Computed values

Q: What does PBEsol give for gray tin (Sn) ([001] axis strained uniaxially by -1.6%)?
A: The ρ is 5.711 g/cm^3, the average nearest-neighbor distance ⟨dNN⟩ is 2.820 Å, the distance from tin to the closest atom in its first coordination shell is 2.820 Å, the longest center-to-vertex distance in the Sn coordination polyhedron is 2.820 Å and the ⟨ε⊥⟩ is 0.561 %.
When unstrained Sn (diamond, Fd-3m) is measured, the density is 5.765 g/cm³ (293 K).

Task: estimate the WC result for KNb4O5F (P4/mmm).
Answer: formation energy from the elements -2.4 eV per atom

Q: What does PET-MAD-S 1.6+D3(BJ) (machine-learned potential) give for tetragonal BaSrHf2O6 (P4/mmm) (+1.5% biaxial strain parallel to (001))?
A: The volume per atom is 14 Å^3/atom.

Task: estimate the HSE06 result for tetragonal GeSi7 (P-4m2).
Answer: calculated minimum direct band gap 1.348 eV

Task: estimate the PBE result for MgZnGe2O4 (Pm).
Answer: conduction-band effective mass 0.93 mₑ

Q: What does PBE give for CaF2-type NiSi2 (+1% biaxial strain parallel to (111))?
A: The volume per atom is 14 Å^3/atom.
In the lab, unstrained NiSi2 (Fm-3m) shows a volume of 13.17 Å³/atom (diffraction).

Task: estimate the rev-vdW-DF2 result for hexagonal NbPtS2Se2 (P-6m2).
Answer: volume per atom 20 Å^3/atom

Q: What does HSE06@PBE give for monoclinic GeSiN2O (P21) (-1.5% biaxial strain parallel to (010))?
A: The calculated minimum direct band gap is 5.645 eV.